Pt2Ti3Si4 (space group No. 156) | PBEsol | volume: 16.1 Å³ per atom
RhPd4Zn5 (space group No. 123) | r²SCAN | volume: 13.8 Å³ per atom
Ta2HfS2Se4 (space group No. 156) | rev-vdW-DF2 | volume: 22.6 Å³ per atom
alpha-B2O3, -3% uniaxial strain along [0001] | r²SCAN | volume: 8.9 Å³ per atom [measured: unstrained B2O3 (P3121): volume 9.05 Å³/atom (diffraction)]
ScPt2Hg (space group No. 123) | r²SCAN | volume: 17.4 Å³ per atom
La2CoGa8 (space group No. 123) | r²SCAN | volume: 19.7 Å³ per atom
Bi2TeO6 (space group No. 64), -3% biaxial strain in the (100) plane | MACE-MPA-0+D3(BJ) (machine-learned potential) | volume: 13.3 Å³ per atom
Ga2GeSe5 (space group No. 63) | PBEsol | volume: 26.4 Å³ per atom
Y6In3O2 (space group I4/mmm), +2.4% biaxial strain in the (001) plane | MACE-MPA-0 (machine-learned potential) | volume: 25.6 Å³ per atom
MoW3S7Se (space group P3m1) | GFN1-xTB (tight binding) (remark: doubtful: it relaxed to a cell whose proportions differ from the given one's by over 8%) | volume: 17.3 Å³ per atom
tetragonal scheelite BiVO4 (space group I41/a) | PBEsol | volume: 12.6 Å³ per atom [measured: BiVO4 (Pbcn): volume 13.46 Å³/atom (diffraction)]
NbNi2Si2 (space group No. 139) | TM | volume: 12.7 Å³ per atom